Benchmark for NaAlMo2O8 (C2/c)

Volume: calculated: r2SCAN meta-GGA 13.99 Å³/atom; r²SCAN+rVV10 13.56 Å³/atom; the RPA on the volume (on PBEsol's orbitals) 14.21 Å³/atom | lab: 14.07 Å³/atom (diffraction)
Band gap: calculated: r2SCAN meta-GGA 4.24 eV; r²SCAN+rVV10 4.23 eV; HSE06 hybrid DFT 5.32 eV | lab: 4.5 eV (optical gap, monoclinic, ceramic, diffuse reflectance)
Density: calculated: r²SCAN+rVV10 3.77 g/cm³; r2SCAN meta-GGA 3.66 g/cm³ | lab: 3.638 g/cm³ (monoclinic, theoretical density from crystal structure)